Computed values

| Formula | Symmetry | Case | Functional | Remark | Result | observed |
|---|---|---|---|---|---|---|
| ζ′-Au$_{5}$Sn | - | beryllium replacing gold (BeAu) (next to 10 Au and 2 Sn), on 1 of 20 sublattice sites | r2SCAN | doubtful: it includes the strain energy of another functional's geometry | substitution energy E$_{sub}$ 0.44 eV | - |
| In$_{2}$HfSe$_{3}$ | P2$_{1}$/m, No. 11 | neutral vacancy on the hafnium sublattice (VHf), 48 atoms per supercell, pure elements as reference | HSE06 | doubtful: it includes the strain energy of another functional's geometry | formation enthalpy 4.60 eV | - |
| K$_{2}$BeGeTe$_{4}$ | I$\bar{4}$, No. 82 | neutral vacancy on the tellurium sublattice (VTe), 32 atoms per supercell, pure elements as reference | vdW-DF-cx | doubtful: it includes the strain energy of another functional's geometry | formation enthalpy 1.06 eV | - |
| TiMo$_{2}$Si$_{2}$C$_{5}$ | R3m, No. 160 | tantalum replacing titanium (TaTi), on 1 of 4 sublattice sites | r2SCAN+SOC | - | density of states within about 0.4 eV of the Fermi energy 0.354 states/eV per atom | - |
| CsNa$_{2}$Bi | Pmmn, No. 59 | - | r2SCAN | - | lattice parameter a 5.502 Å; cell length b 7.726 Å; lattice parameter c 7.751 Å | - |
| WSnS$_{4}$ | Cm, No. 8 | two-dimensional (2D) nanosheet, thickness of 2 layers | HSE06 | - | E$_{vac}$ − E$_{F}$ 6.15 eV | - |
| Nb$_{3}$WMo$_{6}$ | P2$_{1}$/m, No. 11 | - | r2SCAN | - | ΔH$_{f}$ -0.10 eV atom⁻¹ | - |
| SnGe$_{3}$O$_{8}$ | Cmmm, No. 65 | - | LDA | - | computed widest gap in the density of states around E$_{F}$ 1.252 eV; computed occupied-unoccupied gap 1.252 eV | - |
| TaTi2O6 | P42/mnm | (001) surface, 4.5 Å film | PBEsol | - | net magnetic moment μ 0.11 μB per atom | - |
| WMo$_{9}$ | P4/mmm, No. 123 | - | HSE06 | doubtful | density of states within about 0.2 eV of the Fermi energy 0.461 states/eV per atom | - |
| SrSnO$_{3}$ | P2$_{1}$/m, No. 11 | neutral vacancy on the oxygen sublattice (VO) (site 1 of 3), 30 atoms per supercell | PBEsol | - | computed widest gap in the density of states around E$_{F}$ 2.001 eV; computed occupied-unoccupied gap 2.001 eV | undoped SrSnO3 (perovskite, Pnma): optical gap = 4.06 eV |
| FeCN2 | P63/mmc | (11-20) surface, 4.6 Å film | HSE06 | not the ground state | ionisation energy 5.04 eV | - |
| In8GaSn6 | R-3 | (0001) surface, 12.7 Å film | HISS | - | computed VBM–CBM gap 0.00 eV | - |
| β′-MoO$_{3}$ | - | lanthanum replacing molybdenum (LaMo) (site 2 of 2), on 1 of 8 sublattice sites | SCAN0 | doubtful | computed widest gap in the density of states around E$_{F}$ 2.820 eV | undoped MoO3 (orthorhombic layered, Pnma): band gap = 3.0 eV |
| In$_{7}$GaP$_{7}$Sb | Cm, No. 8 | - | r2SCAN+rVV10 | - | computed widest gap in the density of states around E$_{F}$ 0.206 eV; computed occupied-unoccupied gap 0.206 eV | - |
| SrCO$_{3}$ | R32, No. 155 | - | r2SCAN | - | average electron effective mass 0.66 m0 | - |